crystal, symmetry, system, functional, remark, result, experiment
Mg3Zn3S2Se4, Pmn21, 2 + 2 superlattice, PBEsol, -, electron band mass 0.16 m_0, -
Pt2NiPdGe4, P2_1, "(2,2) superlattice", SevenNet-l3i5 (machine-learned potential), -, compression modulus 128 GPa, -
CdCl2, -, "sheet, two layers, parallel, Cl over Cd", PBE+D3(BJ), -, ionization potential (IP) 8.0 eV, -
ZrAsBr, -, "atomically thin sheet, bilayer, one layer rotated by 180°, As directly above Br", PBE, -, computed VBM–CBM gap 1.2 eV, -
tin disulfide, -, "atomically thin sheet, bilayer, one layer rotated by 180°, S directly above Sn", LDA, -, ionization potential (IP) 6.8 eV, -
platinum disulfide, -, "atomically thin sheet, bilayer, 0° twist, S atop S", PBE+D3(BJ), -, unit cell dimension a 3.537 angstrom; mean nearest-neighbour distance 2.389 angstrom; vertical distance between the top and bottom atoms 8.455 angstrom; interlayer separation d (center to center) 5.974 angstrom, -
NiPd, P4/mmm, "(3,3) superlattice", PBEsol, -, direction-averaged ρλ 5.879 10⁻¹⁶ Ω m²; (ρλ)_ab 5.449 10⁻¹⁶ Ω m²; ρλ along the c-axis 6.983 10⁻¹⁶ Ω m², -
La6LuSc, Pmm2, "(3,3) superlattice", r2SCAN, -, density 6.248 g/cm3; mean nearest-neighbour distance 3.535 angstrom; unit cell dimension a 3.741 angstrom; b lattice parameter 11.81 angstrom; unit-cell parameter c 19.01 angstrom; mean separation ⟨d⟩ between scandium and its 12 closest neighbors 3.631 angstrom, -
Ce2TeI2, -, atomically thin sheet, LDA (VWN), -, computed VBM–CBM gap 0.0 eV, -
CoPd, P-3m1, "(3,3) superlattice", PBE, -, average volume per atom 13 Å^3/atom, -
WSeTe, -, "atomically thin sheet, bilayer, parallel stacking, Te above a hollow site", PBE+D3(BJ), -, unit cell dimension a 3.388 angstrom; mean nearest-neighbour distance 2.603 angstrom; vertical distance between the top and bottom atoms 10.13 angstrom; interlayer separation d (center to center) 6.622 angstrom, -
AlGaP2, P-4m2, "(1,1) superlattice", PBE, -, density 3.151 g/cm3; mean nearest-neighbour distance 2.383 angstrom; unit cell dimension a 3.898 angstrom; unit-cell parameter c 5.503 angstrom; mean separation ⟨d⟩ between gallium and its 4 closest neighbors 2.390 angstrom; mean separation ⟨d⟩ between aluminum and its 4 closest neighbors 2.381 angstrom, -
rutile titanium dioxide, -, -, SevenNet-0 (machine-learned potential), -, average volume per atom 11 Å^3/atom, volume 10.39 Å³/atom (diffraction)
Hf2Zn, I4/mmm, -, r2SCAN, -, average volume per atom 20 Å^3/atom, -
MoCrAlC, P6_3mc, -, PET-OMat-S (machine-learned potential), -, Voigt–Reuss–Hill shear modulus 104.8 GPa; isotropic Young's modulus in the Voigt–Reuss–Hill (VRH) scheme 262.1 GPa; C11 303.3 GPa; C12 86.71 GPa; C13 124.8 GPa; C33 296.8 GPa, -
InSbSeTe2, -, "sheet, two layers, turned 180°, Te over In", PBE+D3(BJ), -, interlayer binding energy of the bilayer 0.412 J m⁻², -
WS2, -, sheet, HSE06, -, electron affinity (EA) 3.8 eV, -
tricobalt nitride, P6_322, -, MACE-MPA-0 (machine-learned potential), -, average volume per atom 9 Å^3/atom, -
CeLaTa2Se2, P4mm, -, MS2, -, average volume per atom 25 Å^3/atom, -
MoSTe, -, "atomically thin sheet, bilayer, parallel stacking, S over Mo", PBE+D3(BJ), doubtful, ionization potential (IP) 3.4 eV, -
antimony telluride, -, "atomically thin sheet, bilayer, 0° twist, Te atop Te", PBE+D3(BJ), -, unit cell dimension a 4.233 angstrom; mean nearest-neighbour distance 3.024 angstrom; vertical distance between the top and bottom atoms 18.54 angstrom; interlayer separation d (center to center) 11.13 angstrom, -
Sc4AlGaN6, P4/nmm, "(2,2) superlattice", PBE, doubtful: it includes the strain energy of another functional's geometry, ΔE_f -1.4 eV/atom, -
vanadium disulfide, -, "atomically thin sheet, bilayer, parallel stacking, S over V", PBE+D3(BJ), -, unit cell dimension a 3.137 angstrom; mean nearest-neighbour distance 2.343 angstrom; vertical distance between the top and bottom atoms 8.774 angstrom; interlayer separation d (center to center) 5.788 angstrom, -
PtPdGe2, Pmn2_1, -, r2SCAN+rVV10, -, mean density of states in a window of roughly ±0.4 eV centred on E_F 0.274 states/eV per atom, -
molybdenum disulfide, -, "atomically thin sheet, bilayer, 0° twist, S atop S", PBE+D3(BJ), -, interlayer binding energy of the bilayer 0.332 J m⁻², -
PtNiSe2, -, "sheet, two layers, turned 180°, Se over Pt", PBE+D3(BJ), -, unit cell dimension a 3.636 angstrom; mean nearest-neighbour distance 2.372 angstrom; vertical distance between the top and bottom atoms 10.06 angstrom; interlayer separation d (center to center) 6.381 angstrom, -
Li2CuAgF4, P-6m2, "(1,1) superlattice", r2SCAN, -, mean density of states in a window of roughly ±0.4 eV centred on E_F 0.233 states/eV per atom, -
PtPdTe2S2, Pm, -, optB88-vdW, -, computed VBM–CBM gap 0.0 eV, -
CoPt2Ni2, R3m, -, PBE, doubtful: it includes the strain energy of another functional's geometry, ΔE_f 0.0 eV/atom, -
BaSrMn2O6, P-3m1, "(2,2) superlattice", MACE-MPA-0 (machine-learned potential), not the ground state, average volume per atom 14 Å^3/atom, -
Al2SeS, -, atomically thin sheet, r2SCAN+D4, -, electron affinity (EA) 3.9 eV, -
Ag2Cu2NiPdSn2, Pm, 2 + 2 superlattice, PET-OMat-S (machine-learned potential), -, ΔE_f -0.1 eV/atom, -